Simulation summary

- HfZrS4 in Pc: MACE-MPA-0 (machine-learned potential) cell volume per atom 20.2 Å³ per atom
- orthorhombic PdAuSn8 in C222, +0.8% biaxial strain in the (010) plane: DFT (PBEsol) calculated band gap E_g 0.00 eV
- Sr2NbTiO6 in P4/mmm: WC (remark: doubtful: it includes the strain energy of another functional's geometry) heat of formation -3.27 eV/atom
- monoclinic PdNi3Si4 in Pm: PET-OMat-S (machine-learned potential) cell volume per atom 12.9 Å³ per atom
- Pb4SSe3 in Pmm2: rev-vdW-DF2 crystal density 7.947 g/cm3, mean distance to the closest neighbouring atom 3.015 Å, a 4.320 Å, b lattice parameter 12.27 Å, cell parameter along the c axis 4.326 Å, avg. NN distance at the Pb site (3 neighbors) 3.028 Å
- monoclinic Ge3Si3N8 in Pm, -2% uniaxial strain along [001]: DFT (PBEsol) effective mass of electrons 0.36 m₀
- HfTiSe2Te2, 2D slab: DFT (PBE) (remark: doubtful) density of states N(E) averaged over approximately E_F ± 0.2 eV 0.261 states/eV per atom
- AlB2Sb3 in P-6m2: DFT (PBE) density of states N(E) averaged over approximately E_F ± 0.4 eV 0.329 states/eV per atom
- GeSi3 in P-4m2: HSE06@PBE calculated minimum vertical band gap 1.195 eV
- IrCoAl2 in P4/mmm: DFT (LDA) density of states N(E) averaged over approximately E_F ± 0.2 eV 0.351 states/eV per atom, Fermi velocity averaged over the Fermi surface 3.553 10⁵ m/s, largest atomic spin magnetic moment 0.000 μB
- Ruddlesden–Popper KLaTiO4, +0.8% biaxial strain in the (001) plane: DFT (r2SCAN) strain energy 0.853 meV/atom, mean in-plane stress (negative in compression) 1.367 GPa
- cubic diamond (carbon), -1% uniaxial strain along [110]: GW (G0W0 from PBE) calculated minimum vertical band gap 7.160 eV [observed: unstrained C (Fd-3m): smallest direct gap = 7.3 eV (ultraviolet reflectance with Kramers-Kronig analysis)]
- GeSe2 in P42/nmc: r2SCAN+rVV10 calculated minimum vertical band gap 0.473 eV [observed: GeSe2 (P21/c): band gap = 2.5 eV (crystalline)]
- monoclinic GaAl2N2As in Cm: PBE+D3(BJ) density of states N(E) averaged over approximately E_F ± 0.4 eV 0.089 states/eV per atom
- cubic ZrCo2 in Fd-3m: DFT (r2SCAN) bulk elastic modulus 203 GPa [observed: bulk modulus = 153 GPa]
- trigonal HfPtSSe3 in P3m1: PBE+D3(BJ) C33 37.50 GPa, C44 17.40 GPa, Voigt-Reuss-Hill Poisson ratio ν_VRH 0.221